Computed values

formula & space group & theory & remark & calculated E$_{g}$ [eV] & experimental value \\
\hline
wolframite-type scandium orthotantalate & - & GW (G0W0@r²SCAN) & - & 6.3 & - \\
CoPt & Cm, no. 8 & r2SCAN meta-GGA & - & 0.0 & CoPt (P4/mmm): band gap = 0 eV (metallic, no gap) \\
Ca$_{3}$CeV$_{4}$O$_{12}$ & Pm, no. 6 & r²SCAN+U & - & 0.0 & - \\
RbScPo$_{2}$ & R$\bar{3}$m, no. 166 & HSE06 hybrid DFT & - & 1.3 & - \\
Nd₇AsBr₁₂ & R3̄ & HSE06 hybrid DFT & 4f levels left out & 0.0 & - \\
Li4PtHgGe2 & P-4m2 & HSE06 hybrid DFT & - & 0.0 & - \\
CsLaP4O12 & P21 & HSE06 hybrid DFT & - & 7.2 & - \\
Rb2LaF6 & P-62m & HSE06 hybrid DFT & - & 0.0 & - \\
LiCu(SO$_{4}$)(OH) & P2$_{1}$/m, no. 11 & r2SCAN meta-GGA & - & 1.6 & - \\
MgSnSb & Cm & r²SCAN+rVV10 & - & 0.0 & - \\
Li$_{3}$B$_{5}$O$_{8}$(OH)$_{2}$ & P4$_{1}$2$_{1}$2, no. 92 & HSE06 hybrid DFT & - & 7.9 & - \\
Ho$_{3}$Au$_{3}$Sb$_{4}$ & I$\bar{4}$3d, no. 220 & HSE06 hybrid DFT & 4f levels left out & 1.0 & - \\
Zr$_{3}$Fe$_{8}$Cu & R3m, no. 160 & r2SCAN meta-GGA & - & 0.0 & - \\
Cs$_{2}$PaSI$_{5}$ & I4mm, no. 107 & r²SCAN+rVV10 & - & 1.9 & - \\
NbCoSi & P4/nmm, no. 129 & HSE06 hybrid DFT & - & 0.0 & - \\
NaBiMoO$_{4}$(SO$_{4}$) & I$\bar{4}$, no. 82 & r2SCAN meta-GGA & - & 3.7 & - \\
TiFeGe & Amm2, no. 38 & r2SCAN meta-GGA & - & 0.0 & - \\
BiCuSe3 & C2/m & HSE06 hybrid DFT & - & 0.0 & - \\
perovskite praseodymium orthochromite & - & HSE06 hybrid DFT & 4f levels left out & 4.4 & band gap = 3.2 eV (powder, diffuse reflectance) \\
Y$_{2}$ThUAs$_{4}$ & P2/m, no. 10 & HSE06 hybrid DFT & - & 0.0 & - \\
CrRh$_{6}$Pt & P4/mmm, no. 123 & HSE06 hybrid DFT & - & 0.0 & - \\
Na$_{4}$PdTi$_{3}$S$_{8}$ & Pm, no. 6 & HSE06 hybrid DFT & - & 0.3 & - \\
BaAgB$_{3}$S$_{6}$ & Cc, no. 9 & HSE06 hybrid DFT & - & 3.3 & - \\
BaSrZn$_{2}$Si$_{2}$ & P$\bar{3}$m1, no. 164 & r2SCAN meta-GGA & - & 0.0 & - \\